Computed values

With r2SCAN, we obtain for Sr$_{Ca}$ in Ca$_2$PdZn$_7$ (C222) (1-in-6 replacement) an a of 5.817 Å, a b of 5.895 Å, a lattice parameter c of 10.88 Å, a mean dopant-site bond length (CN = 16) of 3.337 Å and an atomic volume change ΔΩ/Ω$_0$ of 1.407 %.

Calculations on Janus SSeSn with r2SCAN+D3(BJ) yield an a of 3.743 Å, a lattice parameter c of 6.083 Å, a density ρ of 5.169 g/cm^3, a ⟨d$_{NN}$⟩ of 2.628 Å and a mean interlayer spacing ⟨d⟩ of 6.083 Å.

With r2SCAN, we obtain for Sr$_{Zr}$ in c-N$_4$Zr$_3$ (1-in-12 replacement) an a of 6.833 Å, a mean dopant-site bond length (CN = 8) of 2.514 Å and an atomic volume change ΔΩ/Ω$_0$ of 2.519 %.

Calculations on AlPd$_2$Y (P6$_3$/mmc) with r2SCAN yield an a of 4.347 Å and a lattice parameter c of 9.150 Å. Measurements on it find a = 4.339, c = 9.105 Å (single crystal, single-crystal X-ray diffraction).

Calculations on N$_{C}$ in CSc$_2$ (P-3m1) (1-in-9 replacement) with r2SCAN yield an a of 3.310 Å, a lattice parameter c of 5.627 Å, a mean dopant-site bond length (CN = 6) of 2.255 Å and an atomic volume change ΔΩ/Ω$_0$ of -1.368 %.

Calculations on Y$_{In}$ (site 1 of 2) in ordered In$_{0.25}$Ga$_{0.125}$Al$_{0.625}$N (Cm) (1-in-4 replacement) with r2SCAN yield an a of 11.88 Å, a b of 3.216 Å, a lattice parameter c of 11.29 Å, a mean dopant-site bond length (CN = 4) of 2.182 Å and an atomic volume change ΔΩ/Ω$_0$ of 1.097 %.

Calculations on Hg substituting for Ga (site 5 of 5) in InGa5As3Sb3 (Pm) (1 in 10) with r2SCAN yield an a of 7.332 Å, a b of 4.236 Å, a lattice parameter c of 10.47 Å, a mean dopant-site bond length (CN = 4) of 2.675 Å and an atomic volume change ΔΩ/Ω$_0$ of 1.148 %.

Calculations on Sr substituting for Ba in Ruddlesden-Popper Ba2ZrO4 (I4/mmm) (1 in 10) with r2SCAN yield an a of 4.188 Å, a lattice parameter c of 13.41 Å, a mean dopant-site bond length (CN = 9) of 2.828 Å and an atomic volume change ΔΩ/Ω$_0$ of -0.875 %.

Calculations on S$_2$Sc$_6$Se$_3$Si (C2/m) with r2SCAN yield an a of 6.566 Å, a b of 11.37 Å and a lattice parameter c of 6.657 Å.

Calculations on Pb$_{Si}$ in Mn5Si3-type Si$_3$Zr$_5$ (P6$_3$/mcm) (8.33% Pb doping) with r2SCAN yield an a of 8.041 Å, a lattice parameter c of 5.604 Å, a mean dopant-site bond length (CN = 11) of 3.027 Å and an atomic volume change ΔΩ/Ω$_0$ of 1.907 %.

With r2SCAN, we obtain for Ag$_2$LaY (Fm-3m) an a of 7.459 Å, a density ρ of 7.100 g/cm^3, a ⟨d$_{NN}$⟩ of 3.230 Å and a shortest interatomic distance d$_{min}$ of 3.230 Å.

Calculations on S$_{I}$ (next to 4 K and 2 Na) in ordered K$_{0.6}$Na$_{0.4}$I (Immm) (1-in-15 replacement) with HSE06 yield an a of 4.779 Å, a b of 6.933 Å, a lattice parameter c of 24.37 Å, a mean dopant-site bond length (CN = 6) of 3.299 Å and an atomic volume change ΔΩ/Ω$_0$ of -1.538 %.

Calculations on F$_5$MgNi (C2/c) with r2SCAN (remark: not the ground state) yield an a of 8.327 Å, a b of 5.879 Å and a lattice parameter c of 7.391 Å.

With r2SCAN, we obtain for NiAs-type PtSn (P63/mmc) an a of 4.137 Å, a lattice parameter c of 5.477 Å, a density ρ of 12.84 g/cm^3, a ⟨d$_{NN}$⟩ of 2.746 Å and a mean separation ⟨d⟩ between platinum and its 8 closest neighbors of 2.749 Å. When it is measured, a = 4.111, c = 5.439 Å (NiAs type (B8), X-ray diffraction) and the density is 13.18 g/cm³ (niggliite, nickeline group).

Calculations on Mg2CoZn3 (R-3m) with r2SCAN yield an a of 5.021 Å and a lattice parameter c of 12.22 Å.

With r2SCAN, we obtain for Al$_8$IrPt$_2$Rh$_5$ (Fmmm) (remark: doubtful: the k-mesh, or the interpolation on it, may be too coarse) an a of 6.419 Å, a b of 8.219 Å and a lattice parameter c of 16.44 Å.

Calculations on ordered Y$_3$Sc$_{0.5}$In$_{0.5}$N$_4$ (P2/m) with r2SCAN yield an a of 5.926 Å, a b of 3.414 Å and a lattice parameter c of 11.23 Å.

With r2SCAN+D3(BJ), we obtain for HfSTe (P3m1) an a of 3.798 Å, a lattice parameter c of 31.85 Å, a density ρ of 7.056 g/cm^3, a ⟨d$_{NN}$⟩ of 2.655 Å and a mean interlayer spacing ⟨d⟩ of 6.370 Å.

With r2SCAN, we obtain for Cd$_{Pt}$ in fluorite-type In$_2$Pt (25% Cd doping) an a of 6.503 Å, a mean dopant-site bond length (CN = 8) of 2.908 Å and an atomic volume change ΔΩ/Ω$_0$ of 4.364 %.

Calculations on SbN2F5 (Immm) with HSE06+D3 yield an a of 4.049 Å, a b of 7.778 Å and a lattice parameter c of 8.886 Å.

With r2SCAN, we obtain for Pt2AgSn4 (R-3m) an a of 4.410 Å and a lattice parameter c of 27.74 Å.

Calculations on Sn$_{As}$ in AsBa$_2$ (Pnma) (1-in-8 replacement) with r2SCAN yield an a of 8.269 Å, a b of 5.097 Å, a lattice parameter c of 10.82 Å, a mean dopant-site bond length (CN = 9) of 3.630 Å and an atomic volume change ΔΩ/Ω$_0$ of 2.732 %.

With r2SCAN, we obtain for Zn$_{In}$ (site 3 of 3) in GaIn$_2$N$_3$ (P-4m2) (1-in-16 replacement) an a of 3.381 Å, a lattice parameter c of 14.62 Å, a mean dopant-site bond length (CN = 4) of 2.042 Å and an atomic volume change ΔΩ/Ω$_0$ of -1.071 %.

Calculations on Te$_{Ge}$ in rutile GeO$_2$ (P4$_2$/mnm) (6.25% Te doping) with HSE06 yield an a of 4.448 Å, a lattice parameter c of 2.902 Å, a mean dopant-site bond length (CN = 6) of 2.087 Å and an atomic volume change ΔΩ/Ω$_0$ of 3.228 %.

With r2SCAN+rVV10, we obtain for MgO$_2$Sn (Pmm2) an a of 3.758 Å, a b of 11.41 Å, a lattice parameter c of 4.661 Å, a density ρ of 4.363 g/cm^3, a ⟨d$_{NN}$⟩ of 2.042 Å and a mean interlayer spacing ⟨d⟩ of 4.661 Å.

With r2SCAN+D3(BJ), we obtain for I$_{S}$ (site 4 of 4) in 6R-S$_2$Ta (R3m) (1-in-16 replacement) an a of 3.371 Å, a lattice parameter c of 36.70 Å, a mean dopant-site bond length (CN = 3) of 2.864 Å and an atomic volume change ΔΩ/Ω$_0$ of 4.411 %.

Calculations on Se$_{Te}$ (site 1 of 7) in Bi$_3$S$_2$Sb$_3$Te$_7$ (P1) (1-in-14 replacement) with rVV10 yield an a of 4.334 Å, a b of 10.43 Å, a lattice parameter c of 11.44 Å, a mean dopant-site bond length (CN = 6) of 3.177 Å and an atomic volume change ΔΩ/Ω$_0$ of -0.937 %.

Calculations on Fe$_{Mn}$ in Co$_3$MnSe$_4$ (P-43m) (1-in-4 replacement) with PBEsol yield an a of 5.197 Å, a mean dopant-site bond length (CN = 10) of 2.470 Å and an atomic volume change ΔΩ/Ω$_0$ of 0.256 %.

Calculations on Au$_6$HfMg$_5$ (C2/m) with r2SCAN yield an a of 14.75 Å, a b of 6.601 Å, a lattice parameter c of 4.669 Å, a density ρ of 11.40 g/cm^3, a ⟨d$_{NN}$⟩ of 2.838 Å and a β (conventional cell) of 108.3 degrees.

With r2SCAN, we obtain for Ag$_3$Pd$_{12}$Rh (P4/mmm) an a of 3.934 Å and a lattice parameter c of 15.79 Å.

With r2SCAN, we obtain for SZr (P4/nmm) an a of 3.601 Å, a lattice parameter c of 5.554 Å, a density ρ of 5.685 g/cm^3, a ⟨d$_{NN}$⟩ of 2.619 Å and a shortest interatomic distance d$_{min}$ of 2.619 Å. As measured, it has a = 3.55, c = 6.31 Å (diffraction).

With r2SCAN, we obtain for As substituting for Al (next to 4 Al and 8 Ni) in Ni5Al3 (Cmmm) (1 in 12) an a of 6.557 Å, a b of 7.444 Å, a lattice parameter c of 3.733 Å, a mean dopant-site bond length (CN = 12) of 2.548 Å and an atomic volume change ΔΩ/Ω$_0$ of 0.439 %.